GaAuSTe [Cc] / DFT (r2SCAN) / hole eff. mass (directional harmonic avg.): 0.550 m₀ / Voigt–Reuss–Hill shear modulus: 14.52 GPa / Young's modulus (Voigt–Reuss–Hill average): 36.89 GPa / Poisson's ratio (Voigt–Reuss–Hill average): 0.271 / polycrystalline longitudinal elastic wave velocity vl: 2.618 km s⁻¹
hafnium zirconium titanium sulfide HfZrTiS6 [Cm] / HSE06+D3(BJ) / formation enthalpy: -1.76 eV per atom
MgSb2C2 [P-3m1] / DFT (r2SCAN) / density ρ: 5.362 g/cm³ / average nearest-neighbour interatomic distance: 2.271 Å / a-axis lattice constant: 3.315 Å / c-axis length: 9.495 Å / ⟨dNN⟩ (Sb site, 4-fold coordination): 2.488 Å
L12 CuAu3 / optB86b-vdW / volume: 16.2 Å³/atom [experimental value: volume 15.58 Å³/atom (diffraction)]
intermetallic NbCo [Pmma] / DFT (r2SCAN) / electronic DOS in a window of about ±0.4 eV centered on the Fermi energy: 1.005 states/eV per atom / largest normal-mode wavenumber at the simulation cell's Brillouin-zone center: 242.3 cm⁻¹
Al3Hf6C2N [C2/m] / DFT (r2SCAN) / electronic DOS in a window of about ±0.4 eV centered on the Fermi energy: 0.281 states/eV per atom / largest normal-mode wavenumber at the simulation cell's Brillouin-zone center: 638.5 cm⁻¹ / mixing energy relative to Hf2AlN and Hf2AlC in the R-3m structure: -18.23 meV/atom
Al4In2AsSb5 [P3m1] / mBEEF (remark: doubtful: the gap is so narrow that the bands may be inverted) / hole eff. mass (directional harmonic avg.): 0.138 m₀
zinc cadmium phosphide Zn3CdP8 [P1] / SevenNet-0 (machine-learned potential) / aggregate shear-wave velocity VS: 2.024 km s⁻¹ / elastic-constant Debye temperature TD: 245.6 K
In4SSe [C2/m], under biaxial strain of -1% in the (001) plane / hybrid DFT (HSE06) / volume: 26.6 Å³/atom
intermetallic Nb6V [C2/m] / r2SCAN+rVV10 / electronic DOS in a window of about ±0.2 eV centered on the Fermi energy: 1.490 states/eV per atom
rubidium mercury selenide Rb2HgSe [Fm-3m] / vdW-DF / Poisson's ratio (Voigt–Reuss–Hill average): 0.315 / polycrystalline longitudinal elastic wave velocity vl: 2.522 km s⁻¹ / aggregate shear-wave velocity VS: 1.310 km s⁻¹ / elastic-constant Debye temperature TD: 131.6 K
copper indium tin antimonide Cu2In2SnSb [P-4m2] / DFT (PBEsol) / density ρ: 7.727 g/cm³ / average nearest-neighbour interatomic distance: 2.750 Å / a-axis lattice constant: 4.505 Å / c-axis length: 6.322 Å / ⟨dNN⟩ (Cu site, 8-fold coordination): 2.752 Å
intermetallic TaRu3RhAl3 [Amm2] / hybrid DFT (HSE06) (remark: doubtful: it includes the strain energy of another functional's geometry) / formation enthalpy: -1.03 eV per atom
Ga7P2N4Sb [R3m] / DFT (PBEsol) / volume: 15.7 Å³/atom
AgInGeSe4 [I-4], +1.5% uniaxial strain along [001] / hybrid DFT (HSE06) / volume: 27.1 Å³/atom
Sb4Se3 [R-3m], -2% uniaxial strain along [1-100] / optPBE-vdW / volume: 29.7 Å³/atom